Calculated properties

Calculations on the (1 1 1) surface of Pd13Cr3 (space group No. 38) with r2SCAN meta-GGA (remark: on the CrPd3 side of (111), S next to Cr, H to Pd) yield a r2SCAN E_act for H2S_ads dissociation of 0.00 eV, a H2S dissociated-state energy with the fragments next to each other (r2SCAN meta-GGA) of -2.10 eV and an energy of the H2S dissociation transition state with the r2SCAN functional of -0.773 eV.

Calculations on RuFe (space group No. 221) with r2SCAN meta-GGA yield a shear elastic modulus of 115 GPa and an elastic modulus of 296 GPa.

Calculations on the (0001) surface of hcp scandium with r2SCAN+rVV10 yield a work function Φ of 3.83 eV. Measurements on Sc (P63/mmc) find a work function of 3.5 eV.

With r2SCAN+rVV10, we obtain for dhcp lanthanum (space group No. 194) a crystal density of 6.40 g/cm^3, a ΔE vs. competing phases of 0 meV per atom and an atomization energy per atom of 4.23 eV/atom. As measured, it has a density of 6.17 g/cm³ (hcp) and a cohesive energy of 103 kcal/mol.

With r2SCAN+rVV10, we obtain for In2Rb3Sb3 (space group No. 63) a calculated energy band gap of 0.23 eV.

Calculations on V_N^{0} in Ti4InN3 (space group No. 194) with r2SCAN meta-GGA yield a vacancy-induced Δμ_tot of 0.00 Bohr magnetons.

With the study of a defect in DD-RSH-CAM (with r2SCAN+rVV10's lattice and size correction), we obtain for H_i in MgRb2O2 (space group No. 72) a defect acceptor level above the VBM (DD-RSH-CAM) of 4.80 eV, a DD-RSH-CAM energy separation between the deepest defect level and the nearer of the VBM and CBM of 1.28 eV, a Hi donor transition level below the CBM, calculated with DD-RSH-CAM of 1.28 eV and a ΔE_form(H_i, q = +1, EF = E_VBM) from DD-RSH-CAM with a H2(g) reservoir of -2.94 eV.

With r2SCAN meta-GGA, we obtain for the (0 0 1) surface of RuCoNb (space group No. 74) a work function Φ of 4.02 eV.

With PET-MAD, on structures that it relaxed and DFT didn't, we obtain for the (0 1 0) surface of SrP2 (space group No. 14) (remark: on (010), next to P and Sr) a dissociative adsorption barrier of gas-phase H2 (MLIP, on MLIP-relaxed structures) of 0.50 eV, a H2 dissociation barrier from the adsorbed state, with energies and relaxed structures from a machine-learned interatomic potential of 0.59 eV, a transition-state energy for H2 dissociation (MLIP energies and geometries) of 0.50 eV and a co-adsorption energy of neighbouring H2 fragments from a machine-learning interatomic potential at its own optimised geometries of 0.38 eV.

Calculations on HfGe11N16 (space group Pm) with r2SCANh yield a formation energy from the elements of -0.28 eV/atom.

With r2SCAN meta-GGA, we obtain for the (1 0 0) surface of InHfRh2 (space group No. 139) a surface formation energy of 1.89 J/m².

With r2SCAN+rVV10, we obtain for CuGaTeS (space group Cc) a formation energy from the elements of -0.48 eV/atom.

With r2SCAN meta-GGA, we obtain for Ag2SiS3 (space group No. 14) an average volume per atom of 21.5 Å3/atom.

With r2SCAN+rVV10, we obtain for CaAlO4B (space group No. 37) a crystal density of 2.63 g/cm^3, a ΔE vs. competing phases of 34 meV per atom and an atomization energy per atom of 6.55 eV/atom.

Calculations on Ta4Sr5O15 (space group No. 164) with HSE06 hybrid DFT yield a calculated energy band gap of 4.45 eV. Experiment gives it a band gap of 4.75 eV (powder).

Calculations on ZnTi3C2 MAX phase with r2SCAN meta-GGA yield a crystal density of 5.14 g/cm^3, a ΔE vs. competing phases of 31 meV per atom, an atomization energy per atom of 5.90 eV/atom and a DOS(EF) of 0.33 per eV per atom.

Calculations on Ti8PbCa3F40 (space group No. 8) with PBE0 yield a crystal density of 2.89 g/cm^3 and a ΔE vs. competing phases of 22 meV per atom.

With r2SCAN+rVV10, we obtain for RhIn7Se20 (space group No. 1) a formation energy from the elements of -0.39 eV/atom.

Calculations on the (1 1 0) surface of Zr6Hf3N (space group No. 36) with r2SCAN meta-GGA yield a work function Φ of 3.57 eV.

Calculations on IrSiTe (space group No. 61) with r2SCAN meta-GGA yield a bulk modulus B0 of 146 GPa.

With r2SCAN meta-GGA, we obtain for AuNaTe (space group No. 194) a formation energy from the elements of -0.61 eV/atom.

Calculations on the (10-1) surface of Zr2IrZn (space group P21/m) with r2SCAN meta-GGA yield a work function Φ of 3.75 eV.

Calculations on HfY4N5 (space group No. 71) with r2SCAN meta-GGA yield an elongation of the equilibrium crystal habit of 1.01, a Wulff shape flatness of 1.03, a weighted surface energy γ̄ (Wulff shape) of 1.20 J/m², a formation energy of a 5-nanometer particle of -1.804 eV/atom and an equilibrium morphology sphericity of 0.81.

Calculations on Au2Cu8Si (space group No. 12) with r2SCAN meta-GGA yield a formation energy from the elements of -0.03 eV/atom.